Calculations on AuAlSiSe4 (No. 82) with DFT-r2SCAN yield a volume of 24.9 Å³/atom.
Calculations on MgSbO2Cl (No. 11) with HSE06+D3 yield a volume of 15.5 Å³/atom.
With r2SCAN+rVV10, we obtain for KCu6S2 (No. 139) a volume of 15.3 Å³/atom.
Calculations on PbAuTe3 (No. 160) (ISPIN = 1) with optB86b-vdW yield a volume of 29.1 Å³/atom.
With DFT-PBEsol, we obtain for Ba3Mg3CuHg2 (No. 189) a volume of 30.0 Å³/atom.
With DFT-r2SCAN, we obtain for BaPbZr2O6 (No. 146) a volume of 14.8 Å³/atom.
With DFT-r2SCAN, we obtain for SrMg2Pt2 (No. 139) a volume of 21.6 Å³/atom.
Calculations on Hf3Nb4Pt (No. 99) with DFT-r2SCAN yield a volume of 18.9 Å³/atom.
With r2SCAN+rVV10, we obtain for Ca2BeI6 (No. 8) a volume of 37.3 Å³/atom.
Calculations on FrH (Fm-3m) with r2SCAN+rVV10 yield a volume of 32.9 Å³/atom.
Calculations on Sr2SnSiO6 (No. 225) with DFT-HSE06 yield a volume of 11.3 Å³/atom.
With DFT-r2SCAN, we obtain for HfAu (P4/nmm) a volume of 19.3 Å³/atom.
With r2SCAN+rVV10, we obtain for La(HCO2)3 (No. 160) a volume of 10.5 Å³/atom.
With vdW-DF3-opt2, we obtain for TaSeS2 (No. 11) a volume of 19.8 Å³/atom.
Calculations on LiTmSn2 (Cmcm) with DFT-r2SCAN yield a volume of 22.8 Å³/atom.
With DFT-r2SCAN, we obtain for PbHgMo2S4 (No. 156) a volume of 21.9 Å³/atom.
With DFT-PBEsol, we obtain for RuBe2Al (No. 225) a volume of 10.7 Å³/atom.
With r2SCAN+D4, we obtain for HgSO3F (P-1) a volume of 15.4 Å³/atom.
With r2SCAN+rVV10, we obtain for RbLiHfSe3 (No. 63) a volume of 25.1 Å³/atom.
Calculations on LiB2N2I (No. 44) with rev-vdW-DF2 yield a volume of 18.3 Å³/atom.
Calculations on Li2CuAs (No. 216) with DFT-r2SCAN yield a volume of 13.1 Å³/atom.
With DFT-PBEsol, we obtain for LaCrF6 (No. 148) a volume of 11.6 Å³/atom.
With r2SCAN+rVV10, we obtain for RbN4Br (P4/mmm) a volume of 25.7 Å³/atom.
With DFT-PBEsol, we obtain for YCdPb (No. 139) a volume of 25.4 Å³/atom.
Calculations on MgAg2Sn (Fm-3m) with DFT-r2SCAN yield a volume of 19.5 Å³/atom.
With r2SCAN+rVV10, we obtain for Tl3MoO4(HSeO3)·2H2O (No. 1) a volume of 15.2 Å³/atom.
Calculations on Li2ZnB2 (No. 166) with DFT-r2SCAN yield a volume of 11.9 Å³/atom.
Calculations on Ti2SeS (P-6m2) with DFT-r2SCAN yield a volume of 15.9 Å³/atom.
With DFT-r2SCAN, we obtain for rock salt ScSb (No. 225) a volume of 25.5 Å³/atom. Experimentally, ScSb (Fm-3m) has a volume of 25.14 Å³/atom (diffraction).
Calculations on Ti3O4 (I4/mmm) with DFT-PBEsol yield a volume of 9.7 Å³/atom.
Calculations on SrRhSi (No. 62) with DFT-r2SCAN yield a volume of 19.8 Å³/atom.
With r2SCANh, we obtain for InAlSiO4 (No. 33) a volume of 15.1 Å³/atom.